Q: What does rigid-ion Morse (force field) give for ordered Mg0.5Zn0.5O in P4/nmm (2 + 2 superlattice)?
A: The bulk modulus is 178 GPa.

Q: What does vdW-DF3-opt1 give for C15 TaV2?
A: The bulk modulus is 211 GPa.
In experiments on it, the bulk modulus is 194 GPa (resonant ultrasound spectroscopy).

Task: estimate the PET-MAD-S 1.6 (machine-learned potential) result for AlSnTi6 in P-3m1 (2 + 2 superlattice).
Answer: bulk modulus 110 GPa

Q: What does DFT-PBEsol give for rock-salt lead(II) selenide?
A: The bulk modulus is 54 GPa.
Measurements on it find a bulk modulus of 47.7 GPa (cubic, from single-crystal elastic constants).

Task: estimate the DFT-PBEsol result for ordered Hf0.5Zr0.5NiAuSi2 in P-4m2 (1 + 1 superlattice).
Answer: bulk modulus 173 GPa

Q: What does PET-OMAD-S (machine-learned potential) give for GaInLaPd2Sc in P2/c (2 + 2 superlattice)?
A: The bulk modulus is 83 GPa.

Task: estimate the PET-MAD-S 1.6 (machine-learned potential) result for AsGeMgSb in I212121 (1 + 1 superlattice).
Answer: bulk modulus 48 GPa

Q: What does hybrid DFT (HSE06) give for NbMoAs2 in Imm2 (1 + 1 superlattice)?
A: The bulk modulus is 198 GPa.

Q: What does DFT-PBEsol give for InNb2O8Sc in P21 (2 + 2 superlattice)?
A: The bulk modulus is 170 GPa.

Task: estimate the PET-MAD-S 1.6 (machine-learned potential) result for Mg4Pd3Pt3Ta2 in Pmma (2 + 2 superlattice).
Answer: bulk modulus 122 GPa

Q: What does DFT-PBEsol give for Ti4Fe3Ir in P4/mmm?
A: The bulk modulus is 214 GPa.

Q: What does MACE-MPA-0 (machine-learned potential) give for GeRu2 in Pnma?
A: The bulk modulus is 278 GPa.